When Y4Pd3Ga16 (111) [P4/mmm, #123] is calculated with r2SCAN meta-GGA, the work function is 3.9 eV.
We ran r2SCAN meta-GGA on Au2ZnAl2 (012) [Pmmn, #59] and found that its work function is 4.3 eV.
When Y5Au2 (110) [C2/c, #15] is calculated with r2SCAN meta-GGA, the work function is 3.0 eV.
When the (130) surface of LaGeH [Cmcm] is calculated with r2SCAN meta-GGA, the work function is 3.1 eV.
We ran r2SCAN meta-GGA on the (0001) surface of Hf6ON [R-3] and found that its work function is 4.3 eV.
When HfVMo (013) [Imma, #74] is calculated with r2SCAN meta-GGA, the work function is 3.9 eV.
When TiIr3Al2 (10-13) [P-3m1, #164] is calculated with r2SCAN meta-GGA, the work function is 4.8 eV.
We ran r2SCAN meta-GGA on Hf2V2C3 (001) [C2/m, #12] and found that its work function is 4.0 eV.
When Ca2Pd2Cd (101) [C2/c, #15] is calculated with r2SCAN meta-GGA, the work function is 3.3 eV.
When BaMgZn2 (001) [Pnma, #62] is calculated with r2SCAN meta-GGA, the work function is 2.6 eV.
We ran DFT (PBEsol) on the (111) surface of A15 V3Si [Pm-3n] and found that its work function is 4.0 eV. When V3Si (A15 (beta-tungsten structure), Pm-3n) is measured, the work function is 4.4 eV ((001) face, previous measurement quoted).
When the (102) surface of Zr5Cd3 [P4/mmm] is calculated with r2SCAN meta-GGA, the work function is 3.9 eV.
We ran r2SCAN meta-GGA on ScTi4N5 (105) [Immm, #71] and found that its work function is 2.5 eV.
We ran r²SCAN+rVV10 on SrPdSnSb (001) [Cmcm, #63] and found that its work function is 3.8 eV.
When La2InTe (111) [Cmcm, #63] is calculated with r2SCAN meta-GGA, the work function is 3.1 eV.
When the (2-1-19) surface of Y8TiN6 [R-3] is calculated with DFT (PBEsol), the work function is 2.7 eV.
When molybdenum mononitride (10-11) [P63/mmc, #194] is calculated with r2SCAN meta-GGA, the work function is 4.5 eV. Experiment gives MoN (phase not stated) a work function of 5.33 eV (capacitor top electrode material).
We ran r2SCAN meta-GGA on the (11-1) surface of Sc8CoCu2 [C2/m] and found that its work function is 3.0 eV.
When TiVB3 (111) [Cmcm, #63] is calculated with r2SCAN meta-GGA, the work function is 4.4 eV.
We ran r²SCAN+rVV10 on the (150) surface of Ca3Bi2O [Cmcm] and found that its work function is 3.8 eV.
We ran r2SCAN meta-GGA on Ni2CuB (20-1) [C2/m, #12] (spin-restricted) and found that its work function is 4.9 eV.
We ran r2SCAN meta-GGA on Sc3IrAl3Ge2 (10-10) [P-62m, #189] and found that its work function is 3.5 eV.
When the (001) surface of Cu3HgTe2 [C2/m] is calculated with r²SCAN+rVV10, the work function is 5.0 eV.
We ran r2SCAN meta-GGA on Hf6In2N (0001) [P-3m1, #164] and found that its work function is 4.2 eV.
When Sc3ReO (100) [Cmcm, #63] is calculated with r2SCAN meta-GGA, the work function is 2.9 eV.
We ran r2SCAN meta-GGA on Ta2Co3Si (10-12) [P63/mmc, #194] and found that its work function is 4.1 eV.
We ran r2SCAN meta-GGA on Ba2BiO4 (112) [I4/mmm, #139] and found that its work function is 2.4 eV.
We ran r2SCAN meta-GGA on MnPd4 (121) [I4/m, #87] and found that its work function is 4.9 eV.
When Nd5GeSe4 (110) [I4/m, #87] is calculated with r2SCAN meta-GGA, the work function is 2.5 eV.
We ran DFT (PBEsol) on TiCuSiAs (102) [P4/nmm, #129] and found that its work function is 4.4 eV.
When HoMg2Co9 (0001) [R-3m, #166] is calculated with r2SCAN meta-GGA, the work function is 3.5 eV.
We ran r2SCAN meta-GGA on YCrB4 (010) [Pbam, #55] and found that its work function is 4.2 eV.